When zinc-blende ZnSe [#216] (under an applied pressure of 3 GPa) is calculated with PBEsol, the bulk modulus is 79 GPa. As measured, ZnSe (F-43m) at ambient pressure has a bulk modulus of 62.4 GPa.

We ran r2SCAN on NaCl-type SnAs and found that its bulk modulus is 72 GPa.

We ran PET-OMAD-S (machine-learned potential) on half-Heusler PtMgSb and found that its bulk modulus is 95 GPa.

When RuHfN [#156] is calculated with MACE-MPA-0 (machine-learned potential), the bulk modulus is 143 GPa.

We ran PET-OMat-S (machine-learned potential) on ZnSiN$_2$ [#166] and found that its bulk modulus is 221 GPa.

We ran PBE on TaNbP2 [Pc] and found that its bulk modulus is 197 GPa.

We ran PBE on Al$_2$RuNi [#225] and found that its bulk modulus is 181 GPa.

We ran PBEsol on AgY [#221] and found that its bulk modulus is 76 GPa. In the lab, it shows a bulk modulus of 70.1 GPa (single crystal, from measured single-crystal elastic constants).

When B2 AuY [#221] is calculated with PET-OMAD-S (machine-learned potential), the bulk modulus is 89 GPa.

We ran PBEsol on Rb$_4$ClF$_3$ [#221] and found that its bulk modulus is 23 GPa.

We ran SevenNet-0 (machine-learned potential) on AgCuAl3 [P3m1] and found that its bulk modulus is 93 GPa.

When zircon-type LuVO4 [I41/amd] is calculated with PBEsol, the bulk modulus is 147 GPa. In the lab, it shows a bulk modulus of 147 GPa (powder, high-pressure X-ray diffraction in methanol-ethanol).